DFT results

vdW-DF-cx predicts that monoclinic ordered Ge$_{0.5}$Si$_{0.5}$O$_{2}$ (010) (space group P2$_{1}$/c, no. 14) (4.3 Å film) has an electron affinity of 5.55 eV. SCAN predicts that a 2D form of monoclinic SbVS$_{4}$ (space group P2/m, no. 10) (2 layers) (remark: doubtful) has a work function of 5.78 eV. vdW-DF-cx gives trigonal CrFeSeTe (space group P3m1, no. 156) a density of states within about 0.2 eV of the Fermi level of 0.512 states/eV per atom, a mean Fermi velocity of 3.129 10⁵ m/s, a spin polarisation near the Fermi level of 75.44 % and a largest spin moment on one atom of 3.247 μB. PW91 predicts that zinc-blende gallium phosphide (110) (11.5 Å film) has an ionization energy of 5.40 eV. Experiment gives the (110) surface of GaP (F-43m) an ionisation energy of 6.01 eV ((110) face). LDA gives a (110) film of CdO (about 14 Å thick, with Cu for the outermost Cd) a mean distance to the nearest neighbour of 2.051 Å, a height between the outermost atoms of 11.65 Å and a distance from a replaced site to the nearest atom of the rest of the film of 1.848 Å. MACE-MPA-0 (machine-learned potential) gives monoclinic InScO$_{3}$ (space group C2/m, no. 12) a volume of 13.0 Å³/atom. r²SCAN predicts that Mo substituting for Mn in VMn (space group Pm-3m) (25% Mo) (remark: doubtful) has a density of states within about 0.4 eV of the Fermi level of 0.496 states/eV per atom, a spin polarisation near the Fermi level of -14.53 %, a net spin moment of the cell of 0.761 μB and a largest spin moment on one atom of 2.260 μB. GGA-PBEsol gives hexagonal LiBaBi (10$\bar{1}$0) (space group P$\bar{6}$2m, no. 189) (7.3 Å film) an electron affinity of 2.42 eV. PBE0@PBE gives a Sb dopant on a Pb site (Sb$_{\mathrm{Pb}}$) in beta-lead fluoride (1 in 8) (remark: doubtful) a calculated widest gap near the Fermi level of 2.707 eV. Measurements on undoped PbF2 (Fm-3m) find a band gap of 5.84 eV (298 K, reflectance). HSE06@PBE predicts that tetragonal ordered Hf$_{0.5}$Zr$_{0.5}$O$_{2}$ (110) (space group I4$_{1}$/a, no. 88) (7.1 Å film) has an ionization energy of 7.00 eV. rSCAN gives tetragonal RuRhAl$_{2}$ (space group P4/mmm, no. 123) (remark: doubtful) a density of states within about 0.4 eV of the Fermi level of 0.357 states/eV per atom. LDA predicts that an As dopant on a N site (As$_{\mathrm{N}}$) in cubic boron nitride (BN) (space group F$\bar{4}$3m, no. 216) (1 in 27) (remark: doubtful: it includes the strain energy of another functional's geometry) has a substitution energy of 10.22 eV. r²SCAN predicts that orthorhombic Cu$_{3}$TaSe$_{2}$S$_{2}$ (space group Cmm2, no. 35) (remark: doubtful) has a mean electron effective mass of 1.11 m_e. GGA-PBEsol predicts that monoclinic Pd$_{2}$Ni$_{5}$ (space group C2/m, no. 12) has a shortest distance between two atoms of 2.505 Å. GGA-PBE predicts that a neutral vacant Si site (Va$_{\mathrm{Si}}$) (next to 4 Ge) in triclinic Ge$_{7}$Si$_{5}$ (space group P1, no. 1) (36-atom cell, Ge-rich) (remark: doubtful: it includes the strain energy of another functional's geometry) has a formation energy of 2.28 eV. GGA-PBE gives a (010)-oriented film of CoFe (about 10 Å thick ({110} on the underlying cubic axes)) a lattice constant a of 2.825 Å, a lattice constant b of 3.997 Å, a mean distance to the nearest neighbour of 2.423 Å and a height between the outermost atoms of 8.200 Å. LDA predicts that thortveitite (Sc2Si2O7) (space group C2/m) has a volume of 11.2 Å³/atom. In experiments on Sc2Si2O7 (C2/m), the volume is 11.47 Å³/atom (diffraction). HSE06 predicts that a sheet of In2SeS (space group P3m1) (3 layers) (remark: doubtful) has an ionization energy of 6.21 eV. GGA-PBEsol gives a (11-20) film of LuLa (about 11 Å thick, with Sc for the outermost La) a density of states within about 0.2 eV of the Fermi level of 1.870 states/eV per atom. PBEsol+D3 predicts that the (010) surface plane of orthorhombic cadmium orthosilicate (Cd$_{2}$SiO$_{4}$) (space group Pbam, no. 55) (9.7 Å film) has an ionization energy of 5.23 eV. r²SCAN+SOC predicts that tetragonal LaPtGe (110) (space group I4$_{1}$md, no. 109) (4.5 Å film) has a density of states within about 0.2 eV of the Fermi level of 0.484 states/eV per atom. PET-OMat-S (machine-learned potential) gives a Ga dopant on a Si site (Ga$_{\mathrm{Si}}$) (next to 4 C) in monoclinic Si$_{4}$C$_{3}$Ge (space group Pm, no. 6) (1 in 16) a substitution energy of -0.24 eV. revPBE gives cubic gold (Au) (space group Fm$\bar{3}$m, no. 225) a density of states within about 0.2 eV of the Fermi level of 0.278 states/eV per atom and a mean Fermi velocity of 13.63 10⁵ m/s. rev-vdW-DF2 predicts that monoclinic Co$_{2}$Cu (001) (space group P2/m, no. 10) (12.1 Å film) has a net magnetic moment of 1.09 μB/atom. HSE06@PBE gives trigonal Ga$_{2}$AlAs$_{3}$ (space group P3m1, no. 156) a calculated band gap of 1.18 eV. GGA-PBEsol gives Cl substituting for N in rock-salt TiN (space group Fm-3m) (1 in 16) a lattice constant a of 4.262 Å, a mean distance from the doped site to its 6 nearest neighbours of 2.365 Å and a change in volume per atom of 4.048 %. PET-OMAD-S (machine-learned potential) gives rhombohedral ordered PdTe$_{0.25}$Se$_{1.75}$ (space group R3, no. 146) a bulk modulus of 89 GPa. PBE+D3(BJ) gives a 2D form of rhombohedral YZrCl$_{2}$ (space group R3m, no. 160) (2 layers) a cleavage energy of 0.29 J/m2. GGA-PBEsol gives a neutral vacant Al site (Va$_{\mathrm{Al}}$) in α-sodium aluminate (space group R$\bar{3}$m, no. 166) (under +1.2% of biaxial strain in the (0001) plane (on the ordered crystal's own axes), 28-atom cell, from the pure elements) (remark: doubtful: it includes the strain energy of another functional's geometry) a formation energy of 11.76 eV. GGA-PBEsol gives a neutral vacant Te site (Va$_{\mathrm{Te}}$) (site 1 of 2) in trigonal Cd$_{6}$SSe$_{3}$Te$_{2}$ (space group P3m1, no. 156) (36-atom cell, from the pure elements) a formation energy of 2.03 eV. RPBE gives rock-salt lead selenide (110) (13.2 Å film) an ionization energy of 4.50 eV. SevenNet-l3i5 (machine-learned potential) gives orthorhombic HInO$_{2}$ (100) (space group Pmn2$_{1}$, no. 31) (5.0 Å film) a surface energy of 1.23 J/m2.